Simulation summary

Formula & Space group & Case & observed & Method & Remark & Result \\
\hline
tetragonal gadolinium niobate (001) & - & 5.5 Å thick film & - & N12 & doubtful: it includes the strain energy of another functional's geometry & surface energy 0.7 J/m2 \\
SrNiGe2 & Cmcm & (001) surface, 8.3 Å film & - & r²SCAN & - & workfunction 3.7 eV \\
CaAu2GeS2Se2 & C2 & Si substituting for Ge, 1 in 4 & - & r2SCAN+D3(BJ)-ATM & - & calculated largest eigenvalue gap in the neighborhood of the Fermi level 1.337 eV; calculated ε(lowest unoccupied) − ε(highest occupied) 1.337 eV \\
VMo$_3$Ge$_8$ & Immm, #71 & - & - & r²SCAN & - & density 8.536 g/cm³; average nearest-neighbor distance ⟨d$_{NN}$⟩ 2.660 Å; unit-cell edge length a 4.671 Å; b-axis lattice constant 8.200 Å; c 9.344 Å; average distance from Mo to its 10 nearest neighbors 2.709 Å \\
GaBiO$_4$ & Cmmm, #65 & substitutional N impurity at the O site ($\mathrm{N_{O}}$) (next to 1 Bi and 2 Ga), 1 out of 16 & - & HSE06 & - & calculated largest eigenvalue gap in the neighborhood of the Fermi level 0.585 eV; calculated ε(lowest unoccupied) − ε(highest occupied) 0.585 eV; total spin magnetic moment of the cell 1 μB; maximum local spin moment 0.658 μB \\
NiBi$_2$O$_6$ (001) & P4$_2$/mnm, #136 & 9.8 Å thick film & - & HSE06 & - & calculated electronic band gap 0.0 eV \\
SrO$_3$ & Aea2, #41 & - & - & MACE-MPA-0+D3(BJ) (machine-learned potential) & without LO-TO splitting & highest-frequency Γ mode without LO–TO splitting 866 cm⁻¹ \\
YScCu$_2$Ga$_2$ & P$\bar{3}$m1, #164 & substitutional Ta impurity at the Sc site ($\mathrm{Ta_{Sc}}$), 1 out of 6 & - & r²SCAN & - & N(E) within ~0.4 eV of E$_F$ 0.505 states/eV per atom \\
CoGa$_4$Al & I4/mcm, #140 & neutral vacancy on the Co sublattice ($\mathrm{V_{Co}}$), supercell of 24 atoms & - & HSE06 & - & N(E) within ~0.4 eV of E$_F$ 0.290 states/eV per atom \\
Ag$_2$InGaTe$_4$ (100) & I$\bar{4}$2m, #121 & 15.7 Å thick film & AgGa0.5In0.5Te2 (alloy, I-42d): band gap 1.16 eV (film, 295 K, optical absorption edge) & HISS & - & calculated electronic band gap 1.3 eV \\
HfCoSi & Pnma & W substituting for Hf, 25% W & - & HSE06 & - & N(E) within ~0.4 eV of E$_F$ 0.359 states/eV per atom \\
L21 TiPd$_2$Sn (110) & - & 4.5 Å thick film & - & HSE06 & - & workfunction 4.1 eV \\
KNaSn$_2$Cl$_6$ & R3, #146 & neutral K on the Sn site ($\mathrm{K_{Sn}}$) (6-fold site), vs. pure elements, 30 atoms/cell & - & r²SCAN & doubtful: it includes the strain energy of another functional's geometry & E$_f$ -1.8 eV \\
Mg$_3$Sc$_3$Pd$_2$Au (10$\bar{1}$0) & P$\bar{6}$2m, #189 & 6.2 Å thick film & - & HSE06 & - & calculated electronic band gap 0.0 eV \\
SrRh2As2 & I4/mmm & Sb substituting for As, 1 in 10 & - & PBEsol & - & N(E) within ~0.4 eV of E$_F$ 0.688 states/eV per atom \\
Rh$_2$CuAl$_3$ & P4/mmm, #123 & - & - & PBEsol & - & formation enthalpy -0.8 eV/atom \\